PET-OMat-S+D3(BJ) (machine-learned potential) gives ordered In₀.₅Al₀.₅P (P4̄m2, tetragonal) ((001)-plane biaxial strain: +3%) a strain-induced change in total energy of 12.68 meV/atom and an average in-plane stress (tensile positive) of 2.909 GPa.
GGA-PBEsol gives Zn3CdO2S2 (C2) (+3% biaxial strain in the (001) plane, other dimensions held) a wavenumber of the lowest-lying optical phonon at the Brillouin zone centre (negative if imaginary) of 81.44 cm⁻¹.
r2SCAN meta-GGA gives BaCl₂HgO₂Sn (Cm, monoclinic) a wavenumber of the lowest-lying optical phonon at the Brillouin zone centre (negative if imaginary) of 46.31 cm⁻¹, an average ε∞ of 4.114 and a long-wavelength refractive index n∞ averaged over polarisation directions of 2.028.
HSE06 hybrid DFT predicts that FeMgNNi₂ (P4/mmm, tetragonal) has a wavenumber of the lowest-lying optical phonon at the Brillouin zone centre (negative if imaginary) of 134.3 cm⁻¹.
AM05 gives ordered BaHf₀.₇₅Ti₀.₂₅O₃ (Amm2, orthorhombic) (remark: doubtful) a hole effective mass mh* harmonically averaged over directions of 1.273 m0.
GGA-PBEsol gives Br₆CdSi (R3̄, rhombohedral) an atomic volume of 26 Å³/atom.
vdW-DF-C09 predicts that Ni₃RuY₂ (R3̄m, rhombohedral) has a theoretical band gap of 0.0 eV.
MACE-MPA-0 (machine-learned potential) gives PdCu2Ga (P4/mmm) a formation energy per atom of -0.3 eV/atom.
BLYP predicts that GaHg₂NaS₄ (I4̄2m, tetragonal) has a formation energy per atom of -0.7 eV/atom.
GGA-PBEsol predicts that BrCl₅GaGeK (P1, triclinic) has a crystal density of 2.827 g/cc, a mean nearest-neighbour (NN) spacing of 2.489 Å, an a-axis lattice constant of 6.506 Å, a cell length b of 6.678 Å, a lattice parameter c of 6.777 Å and a K-site bond length averaged over the 7 nearest neighbours of 3.281 Å.
HSE06 hybrid DFT gives Nb2AgC (P63/mmc) an atomic volume of 15 Å³/atom.
GGA-PBEsol gives Al₂BP₃ (Imm2, orthorhombic) ((001)-plane biaxial strain: +0.75%) a distance from Al to its farthest first-shell neighbor of 2.373 Å and an out-of-plane strain ε⊥ for the (001) orientation of -0.609 %.
RPA@r²SCAN predicts that Al₂LiNbO₆ (R3, rhombohedral) has a formation energy per atom of -3.0 eV/atom.
GGA-PBEsol predicts that AuMg₂N (R3m, rhombohedral) has a density of states within about 0.2 eV of the Fermi energy of 0.152 states/eV per atom, a Fermi-surface average of vF of 6.917 10⁵ m/s, a G_VRH of 39.20 GPa, a Young's modulus (Voigt–Reuss–Hill average) of 103.7 GPa, a C11 of 162.2 GPa and a C12 of 70.85 GPa.
SCAN predicts that C₃GeHf₃Sn (Pmm2, orthorhombic) has a density of states within about 0.2 eV of the Fermi energy of 0.430 states/eV per atom.
r²SCAN+rVV10 predicts that MgO₃Ti perovskite (Pnma, orthorhombic) has an atomic volume of 10 Å³/atom. In the lab, MgO3Ti (R-3) shows a volume of 10.25 Å³/atom (diffraction).